[DFT-r2SCAN] In4GaAs4Sb in I-4m2, (001)-plane biaxial strain: -0.75%: (001) out-of-plane strain = 0.784 %
[DFT (LDA)] CdSn3Se4 in P4/mmm (remark: doubtful: it includes the strain energy of another functional's geometry): formation energy = -0.41 eV/atom
[DFT-r2SCAN] YScNb2O8 in P2: mean atomic volume = 12.0 Å3/atom
[rev-vdW-DF2] TaZrSi4 in Cm (remark: doubtful: it includes the strain energy of another functional's geometry): formation energy = -0.07 eV/atom
[DFT-r2SCAN] La2Ti2GeO9 in C2/m: mean atomic volume = 12.8 Å3/atom
[PBEsol+DMFT] LuTi2Ga4 in I4/mmm: largest long-lived d-shell local moment in the paramagnetic state = 0.310 μ_B, highest instantaneous on-site magnetic moment of the d electrons = 1.664 μ_B, quasiparticle mass renormalisation = 1.217
[DFT-HSE06] chalcopyrite AgInS2 in I-42d: lowest zone-centre optic mode frequency (negative when imaginary) = 38.79 cm^-1
[DFT-r2SCAN] Pt2Ag3 in Immm: electronic density of states near the Fermi level (within about 0.2 eV) = 0.396 states/eV per atom
[mBJ] MgGaBi in F-43m: m_e* = 0.16 m_e
[MACE-MPA-0 (machine-learned potential)] NaScPb2O6 in R3, (10-10)-plane biaxial strain: +0.5%: strain energy E_s = 0.340 meV per atom, average in-plane stress (tensile positive) = 0.783 GPa
[DFT-r2SCAN] KInSe2 in P-3m1: calculated energy gap = 1.71 eV; vs measured: KInSe2 (C2/c): optical gap 2.71 eV (at an unstated temperature, from a Tauc plot of absorption, on a film)
[TM] Mg2PtAg in Cmmm: formation energy = -0.45 eV/atom
[DFT-PBEsol] Co3PtMn4 in Im-3m: mean atomic volume = 12.1 Å3/atom
[PET-OMat-S (machine-learned potential)] full-Heusler MnCo2Sn: mean atomic volume = 13.4 Å3/atom; vs measured: volume 13.57 Å³/atom (diffraction)
[DFT-PBEsol] CaLiSn in I4/mmm, on the lattice of CaLiBi (remark: without LO-TO splitting): highest-frequency Γ mode without LO–TO splitting = 347 cm^-1
[DFT-r2SCAN] Y4Zr4Pb3Sb in I4mm: electronic density of states near the Fermi level (within about 0.4 eV) = 0.713 states/eV per atom, Γ-point frequency of the computational cell's topmost phonon branch = 215.5 cm^-1
[DFT-HSE06] Mg2Cd3S4Se in Imm2, biaxially strained by +1.5% in the (001) plane, cell otherwise fixed: calculated smallest valence-to-conduction band gap at the same k-point = 2.571 eV
[DFT-r2SCAN] Sc3SnO in Pm-3m: a-axis lattice constant = 4.434 Å, mass density = 5.136 g/cm³, nearest-neighbor distance averaged over all atoms = 2.400 Å
[SCAN+rVV10] ThTlInF6 in P-6: mean atomic volume = 16.9 Å3/atom
[PET-OMAD-S+D3(BJ) (machine-learned potential)] LiZnSbO4 in I-4 (remark: without LO-TO splitting): highest-frequency Γ mode without LO–TO splitting = 712 cm^-1
[r2SCAN+D3(BJ)] 3R-WS2, (0001)-plane biaxial strain: +4.5%: a-axis lattice constant = 3.314 Å, c-axis lattice parameter = 18.14 Å, mass density = 7.160 g/cm³, nearest-neighbor distance averaged over all atoms = 2.440 Å, smallest first-neighbour distance of tungsten = 2.439 Å, distance from W to its farthest first-shell neighbor = 2.440 Å; vs measured: unstrained WS2 (3R, R3m): a = 3.16, c = 18.45 Å, density 7.73 g/cm³
[DFT-HSE06] B4PAsSb2 in Amm2: calculated energy gap = 1.30 eV
[EAM (force field)] hcp Ru in P63/mmc, +3% uniaxial deformation along [11-20]: lowest zone-centre optic mode frequency (negative when imaginary) = 183.1 cm^-1
[TASK] In2AlGaP3As in Cm, +1% biaxial strain in the (010) plane: calculated energy gap = 1.80 eV
[DFT-r2SCAN] GaAlSb2 in C2/m: lowest zone-centre optic mode frequency (negative when imaginary) = 42.28 cm^-1, mean phonon thermal conductivity κ_ph at a temperature of 300 K = 19.90 W/(m·K), average lattice thermal conductivity of the isotopically pure crystal at 300 K = 20.34 W/(m·K)
[LDA+SOC] Li2BrClF8 in P-4: m_e* = 3.86 m_e
[DFT-PBEsol] LaAgZnGa2 in I-4m2: electronic density of states near the Fermi level (within about 0.2 eV) = 0.383 states/eV per atom, G_H = 43.50 GPa, Young's modulus (Voigt–Reuss–Hill average) = 111.6 GPa, elastic tensor component C11 = 144.2 GPa, elastic tensor component C12 = 41.19 GPa, elastic tensor component C13 = 68.09 GPa
[DFT-r2SCAN] ThSi2-type BaGe2: formation energy = -0.58 eV/atom
[SOGGA] Ta4C in I41/amd: mean atomic volume = 15.3 Å3/atom
[PET-MAD-S 1.6 (machine-learned potential)] Hf2CoN in Cmcm, -2.4% uniaxial deformation along [010]: lowest zone-centre optic mode frequency (negative when imaginary) = 56.49 cm^-1
[DFT-r2SCAN] Pb2Sn2Te2SSe in Cm: mass density = 6.841 g/cm³, nearest-neighbor distance averaged over all atoms = 2.906 Å, a-axis lattice constant = 14.61 Å, unit-cell parameter b = 4.405 Å, c-axis lattice parameter = 7.806 Å, cell angle beta (conventional cell) = 100.3 degrees
[DFT (LDA)] Sc2Te3 in C2/c: electronic density of states near the Fermi level (within about 0.2 eV) = 0.103 states/eV per atom